Computed values

Calculations on KNbSe3 (R3m) (at 4.5 GPa) with PET-MAD-S 1.6 (machine-learned potential) yield a cell volume per atom of 25.4 Å³ per atom. Calculations on AlGaMgO4 (R3m) (at 3 GPa) with PET-OMat-S (machine-learned potential) yield a cell volume per atom of 10.5 Å³ per atom. Calculations on Hg2Cd2S2TeSe (Pm) (+1.6% [001] uniaxial strain) with MACE-MPA-0+D3(BJ) (machine-learned potential) yield a cell volume per atom of 28.9 Å³ per atom. Calculations on SnZn3MgO6 (R3m) (-0.5% [1-100] uniaxial strain) with DFT (PBE) yield a cell volume per atom of 12.3 Å³ per atom. With DFT (PBEsol), we obtain for chalcopyrite magnesium germanium phosphide a cell volume per atom of 21.9 Å³ per atom. Calculations on Li3Sb (Fm-3m) with DFT (PBE) yield a cell volume per atom of 17.6 Å³ per atom. Experiment gives it a volume of 17.75 Å³/atom (diffraction). Calculations on NbTaK2O6 (R3m) (-1.5% (11-20) biaxial strain) with SevenNet-l3i5 (machine-learned potential) yield a cell volume per atom of 13.1 Å³ per atom. Calculations on Na2HCl (R-3m) (+1% (0001) biaxial strain) with PBE+D2 yield a cell volume per atom of 17.9 Å³ per atom. Calculations on Al3In3Au2Co2 (Pm) (-1.2% (001) biaxial strain) with DFT-LDA yield a cell volume per atom of 16.8 Å³ per atom. Calculations on Ge3Si3N8 (P-6) (-3% (0001) biaxial strain) with PET-OMat-S (machine-learned potential) yield a cell volume per atom of 11.1 Å³ per atom. Calculations on Zn3BeS4 (P3m1) (+2% (11-20) biaxial strain) with r2SCAN meta-GGA yield a cell volume per atom of 18.8 Å³ per atom. Calculations on MgZnO2 (R-3m) with DFT (PBEsol) yield a cell volume per atom of 9.5 Å³ per atom. Calculations on cristobalite-type BPO4 (I-4) (+2.25% biaxial strain in the (001) plane) with MACE-MPA-0+D3(BJ) (machine-learned potential) yield a cell volume per atom of 10.9 Å³ per atom. As measured, unstrained BPO4 (I-4) has a volume of 10.38 Å³/atom (diffraction). Calculations on Pb2SeTe (Cm) with PET-OMat-S (machine-learned potential) yield a cell volume per atom of 32.7 Å³ per atom. With rev-vdW-DF2, we obtain for marcasite iron ditelluride a cell volume per atom of 21.1 Å³ per atom. In experiments on FeTe2 (Pnnm), the volume is 21.44 Å³/atom (diffraction). Calculations on TiSiC2 (R3m) with r2SCAN+D3(BJ)-ATM yield a cell volume per atom of 11.6 Å³ per atom.